| formula | space group | system | functional | remark | result | observed |
|---|---|---|---|---|---|---|
| K4BeP2 (potassium beryllium phosphide) | R-3m, no. 166 | (11-20) surface, film thickness 5.5 Å | r2SCAN+D3(BJ)-ATM | - | calculated min. direct gap 0.758 eV | - |
| KAlS2 (potassium aluminum sulfide) | C2/c, no. 15 | - | DFT-PBEsol | - | average volume per atom 26.1 A^3/atom | - |
| RuCoNi2 | P-6m2 | (11-20) surface, 6.4 Å film | BEEF-vdW | - | electron work function 4.71 eV | - |
| intermetallic La2Au | Pnma, no. 62 | (001) surface, film thickness 9.4 Å | HSE03 | - | calculated VBM–CBM gap 0.00 eV | - |
| intermetallic Sc3Zr | P-6m2, no. 187 | (11-20) surface, film thickness 4.9 Å | DFT (LDA) | doubtful: it includes the strain energy of another functional's geometry | E_surf 1.50 J m-2 | - |
| intermetallic Ru7CuAl6 | P4/mmm, no. 123 | - | DFT-PBEsol | - | bulk modulus 223 GPa | - |
| Mg2Ba2AsPO | Cmcm, no. 63 | - | DFT-r2SCAN | - | heat of formation -1.62 eV/atom | - |
| Ga3Al2AsNP3 | C2221 | - | DFT-PBEsol | doubtful | directional harmonic mean hole mass ⟨1/m_h*⟩⁻¹ 0.357 mₑ | - |
| Mg3Zn4S7 | Cm | neutral Zn vacancy (site 2 of 4), 42-atom cell | DFT-PBEsol | doubtful: the moment doesn't fit the electron count, so bands are partly filled on this k-mesh | net magnetic moment of the simulation cell (spin only) 1.208 Bohr magnetons; largest atomic spin magnetic moment 0.187 Bohr magnetons | - |
| Sb2Te3 | C2/m | - | r2SCAN+D3(BJ) | - | bulk modulus 30 GPa | Sb2Te3 (alpha, rhombohedral, R-3m): bulk modulus 36.1 GPa (powder, equation of state from earlier experiments) |
| ZrTiFe2H2 | C2/m | - | DFT-HSE06 | doubtful: a missing or small moment may come from starting with too little spin, or none | heat of formation 0.09 eV/atom | - |
| CsGaH4 (cesium gallium hydride) | Pnma, no. 62 | neutral point defect Cs_{i}, supercell of 48 atoms | r2SCAN+D4 | doubtful: the moment doesn't fit the electron count, so bands are partly filled on this k-mesh | net magnetic moment of the simulation cell (spin only) 0.751 Bohr magnetons; largest atomic spin magnetic moment 0.029 Bohr magnetons | - |
| G-phase Al12Mn | - | point defect Cr_{Al}, 1 out of 24 | DFT-r2SCAN | doubtful: the cells may be in different spin or electronic states, so their differences needn't come from the stated change | cell length a 7.451 Å; mean dopant-site bond length (CN = 11) 2.763 Å; ΔV_atom/V_atom 1.320 % | - |
| ordered PtSe1.75Te0.25 | P3m1, no. 156 | - | rev-vdW-DF2 | - | density of states within about 0.4 eV of the Fermi energy 0.329 states/eV per atom | - |
| Ga2CuAsTe2 | I-4m2, no. 119 | - | r2SCAN+rVV10+SOC | doubtful: it includes the strain energy of another functional's geometry | heat of formation -0.33 eV/atom | - |
| AgRhP2O8 | P-1, no. 2 | neutral point defect P_{i}, 36-atom supercell, elemental reference states | DFT-HSE06 | doubtful: it includes the strain energy of another functional's geometry | E_form -3.06 eV | - |